ordered Ba0.6Sr0.4MnO3 [P-3m1, no. 164] / PBE+U / total magnetic moment per atom: 0.1 μB/atom
C1 Ge1 Sn2 [Cm, no. 8] / DFT-PBE / D(E) averaged from about 0.4 eV below to about 0.4 eV above EF: 0.136 states/eV per atom
Ga6 Ta1 W1 [C2/m, no. 12] / DFT-PBE / mass per unit volume: 10.23 g/cc / avg. NN distance rNN: 2.704 angstrom / a-axis lattice constant: 9.432 angstrom / b-axis length: 3.887 angstrom / lattice parameter c: 7.572 angstrom / angle β between the conventional lattice vectors a and c: 113.7 degrees
O1 Sr1 [P63/mmc, no. 194], started as P63/mmc / PBE+D3 / E − E_rocksalt: 80.00 meV/atom
alpha-cristobalite-like CO2 [P41212], -1.2% biaxial strain in the (001) plane / DFT-r2SCAN / hole effective mass (harmonic mean over directions): 1.399 m_e / E(ε) − E(0): 3.070 meV/atom / average in-plane normal stress (+ tensile, − compressive): -4.460 GPa
rutile-type NiF2 / DFT-PBEsol (remark: not the ground state) / volume per atom: 11 Å³ per atom [lab value: volume = 11.11 Å³/atom (diffraction)]
rock salt ZrN, +1% uniaxial strain along [001] / PET-MAD-S 1.6 (machine-learned potential) / volume per atom: 12 Å³ per atom [lab value: unstrained ZrN (Fm-3m): volume = 11.99 Å³/atom (diffraction)]
ordered Hf0.25Ti0.75O2 [Cm, no. 8], +1.2% biaxial strain in the (010) plane / GFN1-xTB (tight binding) (remark: doubtful) / hole effective mass (harmonic mean over directions): 3.271 m_e